- trigonal GaSiSb in P-3m1: LDA average volume per atom 24.9 Å³ per atom
- cubic HfFeIrIn intermetallic in F-43m: revTPSS average volume per atom 15.7 Å³ per atom
- rhombohedral ordered Mg0.4Cd0.4Hg0.2Te in R3m, under 1.5 GPa pressure: HSE06 average volume per atom 33.5 Å³ per atom
- tetragonal yttrium platinum germanide YPt3Ge in P4mm: r²SCAN+SOC average volume per atom 18.5 Å³ per atom
- monoclinic Ag4HClBr2 in P2/m: PBEsol average volume per atom 18.9 Å³ per atom
- tetragonal sodium copper vanadium selenide NaCu2VSe4 in P-42m: BLYP average volume per atom 30.6 Å³ per atom
- tetragonal ZrAl2Ga intermetallic in I4/mmm: PBEsol average volume per atom 17.2 Å³ per atom
- MoSi2-type Ti2Pd: PET-OMat-S (machine-learned potential) average volume per atom 16.2 Å³ per atom; vs experiment: volume 16.00 Å³/atom (diffraction)
- orthorhombic ordered Hf0.5Zr0.5PtGa2 in Amm2: PBEsol average volume per atom 16.4 Å³ per atom
- tetragonal V3Cu2 intermetallic in I4/mmm: r2SCAN average volume per atom 12.5 Å³ per atom
- rhombohedral In7As2Sb5 in R3m, -1.5% strain applied along the [11-20] axis: PET-MAD-S 1.6 (machine-learned potential) average volume per atom 32.8 Å³ per atom
- L21 Fe2GaV, -1.5% (001) biaxial strain: PBEsol average volume per atom 11.0 Å³ per atom
- monoclinic La6As2SbBiP2 in C2/m: PBEsol average volume per atom 29.9 Å³ per atom
- rhombohedral ordered PbSnS1.5Se0.5 in R-3m: MACE-MPA-0 (machine-learned potential) average volume per atom 26.8 Å³ per atom
- Hf2InC MAX phase, under 16 GPa pressure: MS0 average volume per atom 15.8 Å³ per atom
- Au: MS2 average volume per atom 17.2 Å³ per atom; vs experiment: volume 16.96 Å³/atom (diffraction)